Crystal, Space group, Case, Theory, Remark, Result, experiment
Co2NiIn2, R3m, -, AM05, doubtful: it includes the strain energy of another functional's geometry, ΔHf 0.19 eV atom⁻¹, -
Ta6W5Ru, Immm, -, LDA, -, density of states within about 0.4 eV of the Fermi energy 0.549 states/eV per atom, -
MgHg2ZnTe4, P-4m2, -, r²SCAN, -, direction-averaged hole mass mh (harmonic mean) 0.162 m0; isotropic shear modulus μ (Hill approximation) 15.56 GPa; Hill-averaged Young's modulus 41.50 GPa; single-crystal elastic constant C11 67.23 GPa; single-crystal elastic constant C12 22.50 GPa, -
Cr3PtN, P-4m2, -, MACE-MPA-0 (machine-learned potential), doubtful, V/N 11.2 A^3/atom, -
Ni7GaAs2, I4/mmm, -, r²SCAN, -, lattice parameter along the a axis 3.633 Å; lattice parameter c 18.67 Å; density ρ 8.494 g cm⁻³; mean NN distance 2.366 Å; minimum distance from Ga to its nearest neighbors 2.499 Å; longest Ga–neighbour distance in the first coordination sphere 2.569 Å, -
YbScRh2Te2, P-4m2, -, GGA-PBEsol, -, density of states within about 0.2 eV of the Fermi energy 0.574 states/eV per atom, -
Tl2TeO2F4, I4/m, -, GGA-PBEsol, -, conduction-band effective mass 0.90 m0, -
Ni3AlSi2, P4/mmm, at 2.5 GPa, GGA-PBEsol, -, density of states within about 0.2 eV of the Fermi energy 0.256 states/eV per atom, -
ZrTiCrC, P-6m2, -, SevenNet-l3i5 (machine-learned potential), doubtful: it relaxed to a cell whose proportions differ from the given one's by over 8%, ΔHf -0.21 eV atom⁻¹, -
epsilon-InSe, P-6m2, -, GW (G₀W₀@HSE06), -, calculated band gap 1.49 eV, "band gap = 1.31 eV (4 K, near-band-edge photoluminescence peak)"
BC2V6, R-3, "+1% biaxial strain in the (0001) plane, other dimensions held", SevenNet-0 (machine-learned potential), -, strain energy 2.464 meV/atom; average in-plane stress (tensile positive) 3.442 GPa, -
TaNbIr6, P-6m2, -, GGA-PBEsol, -, density of states within about 0.2 eV of the Fermi energy 0.341 states/eV per atom, -
Pd9Ni2Au, P4/mmm, at 12 GPa, EAM (force field), -, V/N 13.6 A^3/atom, -
Cr2Fe3Co2, Cm, -, GGA-PBEsol, -, density ρ 8.616 g cm⁻³; mean NN distance 2.365 Å; lattice parameter along the a axis 16.44 Å; b 3.810 Å; lattice parameter c 2.407 Å; cell angle beta (conventional cell) 95.06 °, -
Co4V2Si3Ge, Amm2, -, r²SCAN, -, ΔHf -0.18 eV atom⁻¹, -
CaPtPd2, P4/mmm, -, HSE06, -, B0 119 GPa, -